Au2MoO4 (space group C222, orthorhombic) by r2SCAN+rVV10 → G 16 GPa, E 43 GPa
TaC (space group R-3m, rhombohedral) by r2SCAN → G 205 GPa, E 507 GPa; vs measured: TaC (Fm-3m): shear modulus = 216 GPa (room-temperature experiment of Brown et al. 1966), Young's modulus = 560 GPa
KIrO2 (space group P63/mmc) by r2SCAN → G 78 GPa, E 196 GPa
Sc2PbC (space group R-3m) by PBEsol → G 59 GPa, E 146 GPa